Task: estimate the BLYP result for ordered Hf$_{0.5}$Ti$_{0.5}$Nb$_2$ [Amm2] (1/1 SL) (remark: doubtful: it includes the strain energy of another functional's geometry).
Answer: E$_{form}$ 0.1 eV atom⁻¹

Task: estimate the HSE06 hybrid DFT result for Ba2OTe [P4/nmm].
Answer: E$_{form}$ -2.4 eV atom⁻¹

Q: What does GGA-PBEsol give for HgInAg$_6$Mg$_4$ [P2$_1$/m] (2/2 SL)?
A: The volume per atom is 18 Å^3/atom.

Task: estimate the GGA-PBEsol result for La2Rh4Si4ON [P4/nmm] (2 + 2 superlattice).
Answer: volume per atom 16 Å^3/atom

Q: What does HISS give for BaRh3Pb2 [P6/mmm]?
A: The density of states within about 0.4 eV of the Fermi energy is 0.292 states/eV per atom.

Task: estimate the r2SCAN meta-GGA result for full-Heusler Co$_2$MnSi.
Answer: magnetization M 1.2 μB/atom
When it is measured, the saturation moment per atom is 1.268 μB (L2_1 full Heusler, 4 K, neutron diffraction).

Q: What does BEEF-vdW give for Ti2C [I41/amd]?
A: The density of states within about 0.4 eV of the Fermi energy is 0.789 states/eV per atom.

Task: estimate the r2SCAN meta-GGA result for SnCr$_5$ [Cmmm].
Answer: volume per atom 13 Å^3/atom

Task: estimate the WC result for ordered AgAl$_{0.5}$Ga$_{0.5}$S$_2$ [I$\bar{4}$] (1/1 SL) (remark: doubtful: it includes the strain energy of another functional's geometry).
Answer: E$_{form}$ -0.6 eV atom⁻¹

Q: What does WC give for ordered MnFe$_2$Sn$_{0.5}$Si$_{0.5}$ [P4/mmm] (1/1 SL)?
A: The density of states within about 0.4 eV of the Fermi energy is 0.893 states/eV per atom, the maximum local spin moment is 2.777 Bohr magnetons, the magnetocrystalline anisotropy energy (positive for an easy axis) is -0.041 meV atom⁻¹, the magnetocrystalline anisotropy energy per unit volume (positive values favor an easy axis) is -0.567 MJ/m³ and the m$_L$ (most magnetic element) is 0.019 Bohr magnetons.

Q: What does PBEsol+SOC give for WB$_2$ [R$\bar{3}$m]?
A: The density of states within about 0.4 eV of the Fermi energy is 0.157 states/eV per atom.

Q: What does RPA@r²SCAN give for CoWTiNb [P4mm]?
A: The E$_{form}$ is -0.1 eV atom⁻¹.

Q: What does r²SCAN+D3(BJ) give for CuHg2BSe2S2 [C2] (1 + 1 superlattice) (remark: doubtful: it includes the strain energy of another functional's geometry)?
A: The E$_{form}$ is -0.3 eV atom⁻¹.

Task: estimate the PET-MAD-S 1.6 (machine-learned potential) result for RuAlMo$_4$N$_2$ [P$\bar{6}$m2] (2/2 SL).
Answer: E$_{form}$ -0.3 eV atom⁻¹

Task: estimate the PET-OMat-S (machine-learned potential) result for YCu2Ni2In [P-4m2] (2 + 2 superlattice).
Answer: volume per atom 15 Å^3/atom

Q: What does SOGGA give for CuBaSb [P6$_3$/mmc]?
A: The volume per atom is 28 Å^3/atom.

Task: estimate the DD-r²SCANH result for 2H-CuYO$_2$ [P6$_3$/mmc].
Answer: calculated bandgap energy 4.5 eV
As measured, CuYO2 (phase not stated) has an optical gap of 3.5 eV.

Task: estimate the r2SCAN meta-GGA result for OsRuAl4 [Pmc21] (1 + 1 superlattice).
Answer: D$_{calc}$ 7.950 g cm⁻³, nearest-neighbor distance averaged over all atoms 2.570 Å, a-axis lattice constant 4.155 Å, unit-cell edge length b 7.958 Å, c lattice constant 5.044 Å and average distance from Ru to its 10 nearest neighbors 2.638 Å

Q: What does revTPSS give for BiInMnZr$_3$Hf$_3$ [P3] (2/2 SL)?
A: The density of states within about 0.4 eV of the Fermi energy is 1.013 states/eV per atom.

Q: What does WC give for NiCoLa$_2$ [P$\bar{3}$m1] (3/3 SL)?
A: The density of states within about 0.4 eV of the Fermi energy is 0.955 states/eV per atom.

Q: What does HSE06 hybrid DFT give for SnZrSi$_2$O$_8$ [P2/c] (2/2 SL)?
A: The median optical transition energy is 11.60 eV.

Q: What does GGA-PBEsol give for A15 Mo$_3$Si (remark: doubtful: the k-mesh, or the interpolation on it, may be too coarse)?
A: The density of states within about 0.4 eV of the Fermi energy is 0.487 states/eV per atom.

Q: What does GGA-PBEsol give for Ti2TaNbC3 [Cm] (1 + 1 superlattice)?
A: The E$_{form}$ is -0.8 eV atom⁻¹.

Task: estimate the PET-OMat-S (machine-learned potential) result for Ti2RhAu3 [P4mm].
Answer: volume per atom 17 Å^3/atom